DFT results

[PBE] hcp Ru (P63/mmc), (0001) surface, 4.3 Å film: surface energy per unit area = 2.56 J/m^2
[LDA] Zn3SiSe (P3m1), sheet, 2 layers: calculated band gap = 0.00 eV
[MS2] GaAl₂As₃ (P3m1, no. 156), silicon-for-gallium substitution, 25% Si-doped: calculated widest gap in the density of states around E_F = 1.219 eV, calculated ε(lowest unoccupied) − ε(highest occupied) = 0.000 eV
[PBEsol] VCo2NiSi2 (P21/m), (010) surface, 5.3 Å film: density of states within about 0.2 eV of the Fermi energy = 1.002 states/eV per atom
[PBEsol] Sc2YGaN4 (Pmmm), neutral Ga vacancy, 32-atom cell (remark: doubtful: the moment doesn't fit the electron count, so bands are partly filled on this k-mesh): M_tot per cell = 1.888 μB, maximum local spin moment = 0.174 μB
[LAK] cadmium thioaluminate (I4₁/amd, no. 141): calculated widest gap in the density of states around E_F = 3.283 eV, calculated ε(lowest unoccupied) − ε(highest occupied) = 3.283 eV; vs measured: CdAl2S4 (I-4): band gap = 3.82 eV (single crystal, 295 K, transmittance and reflectance)
[LDA] beryllium aluminate (P2₁/m, no. 11): directional harmonic mean hole mass ⟨1/m_h*⟩⁻¹ = 2.198 m0
[PBEsol] CoAl₃ (R3̄m, no. 166), (112̄0) face, thickness t = 7.0 Å: net magnetic moment μ = 0.22 Bohr magnetons per atom
[PBEsol] HfZrTi2O8 (Pm): unit-cell parameter a = 6.124 Å, lattice parameter b = 3.850 Å, unit-cell edge length c = 9.338 Å
[LDA] iron monoaluminide (Pm3̄m, no. 221), (110) face, thickness t = 10.3 Å: net magnetic moment μ = 0.55 Bohr magnetons per atom
[r2SCAN] Pb2AlNbO6 (Pm), neutral Nb-on-Pb antisite, 30-atom cell (remark: doubtful: the moment doesn't fit the electron count, so bands are partly filled on this k-mesh): M_tot per cell = 2.166 μB, maximum local spin moment = 1.422 μB
[PBEsol] Ta₃SbO₁₀ (Pmm2, no. 25), fluorine-for-oxygen substitution (site 10 of 10), 10% F-doped: unit-cell parameter a = 3.878 Å, lattice parameter b = 3.905 Å, unit-cell edge length c = 13.39 Å, average distance from the dopant site to its 2 nearest neighbors = 1.961 Å, change in cell volume per atom = 4.799 %
[PBEsol] RhPt (R3̄m, no. 166), (112̄0) face, thickness t = 9.5 Å: surface energy per unit area = 2.52 J/m^2
[r2SCAN] Zn₃S₂Se (Imm2, no. 44), (010) face, thickness t = 5.8 Å: surface energy per unit area = 0.57 J/m^2
[HSE06@PBE] ordered Hf₀.₅Zr₀.₅O₂ (Pmmn, no. 59), (010) face, thickness t = 5.4 Å: calculated band gap = 4.41 eV
[r²SCAN+rVV10] AgPt₃Au₂ (C2, no. 5), (100) face, thickness t = 9.3 Å: density of states within about 0.2 eV of the Fermi energy = 0.737 states/eV per atom
[PBE] Ir₂Pd₃ (Immm, no. 71), (001) face, thickness t = 6.8 Å: vacuum work function = 4.65 eV
[EAM (force field)] Fe₂NiAl₃ (P3̄m1, no. 164): incompressibility = 79 GPa
[PBE] PdNi (R3̄m, no. 166), (112̄0) face, thickness t = 8.0 Å: net magnetic moment μ = 0.56 Bohr magnetons per atom
[LDA] SnGe (R-3m), (11-20) surface, 4.3 Å film, hydrogen-capped: centre-to-centre vertical distance between the film's highest and lowest atoms other than hydrogen = 2.246 Å, d_min (non-H atoms only) = 2.418 Å
[PBEsol] Cd3HgZnTe5 (Cm), Sb substituting for Cd (site 3 of 3), 1 in 9: unit-cell parameter a = 15.09 Å, lattice parameter b = 4.552 Å, unit-cell edge length c = 11.12 Å, average distance from the dopant site to its 4 nearest neighbors = 3.003 Å, change in cell volume per atom = 1.979 %
[revPBE] ordered GaP₀.₅Sb₀.₅ (C2, no. 5) (remark: doubtful: so small a gap may close between the k-points): calculated band gap = 0.07 eV
[revTPSS] ordered InP₀.₅As₀.₂₅Sb₀.₂₅ (P4̄2m, no. 111), tin-for-antimony substitution, sublattice concentration 1/4: calculated ε(lowest unoccupied) − ε(highest occupied) = 0.000 eV
[PBE] AuIn₂ (P4/nmm, no. 129), (100) face, thickness t = 3.5 Å: surface energy per unit area = 0.42 J/m^2
[PBEsol] TiPdSi₂ (Pmn2₁, no. 31), (100) face, thickness t = 7.8 Å: nearest-neighbor distance averaged over all atoms = 2.493 Å, slab thickness between the outermost nuclei = 6.084 Å, smallest interatomic separation = 2.450 Å
[MACE-MPA-0 (machine-learned potential)] t-tellurium, (0001) face, thickness t = 6.0 Å (remark: doubtful): surface energy per unit area = 0.27 J/m^2
[r²SCAN+rVV10] ReSTe (R3m, no. 160): E_form = -0.08 eV per atom
[PBEsol] AlIn2GaN4 (P-42m): density = 6.087 g/cm^3, nearest-neighbor distance averaged over all atoms = 1.980 Å, unit-cell parameter a = 4.687 Å, unit-cell edge length c = 4.748 Å, In–neighbour distance averaged over the 4 closest atoms = 2.140 Å, Ga–neighbour distance averaged over the 4 closest atoms = 1.976 Å
[MEAM (force field)] CoCu (P-6m2), (11-20) surface, 7.4 Å film: surface energy per unit area = 1.69 J/m^2
[r2SCAN] Mg₅ZnO₆ (C2/m, no. 12), (100) face, thickness t = 6.3 Å: ionisation energy = 5.22 eV
[PET-OMAD-S+D3(BJ) (machine-learned potential)] MgZn₂Si₃N₆ (Cm, no. 8): incompressibility = 181 GPa
[PBE] Ag₂Al₃ (C2/m, no. 12): smallest interatomic separation = 2.679 Å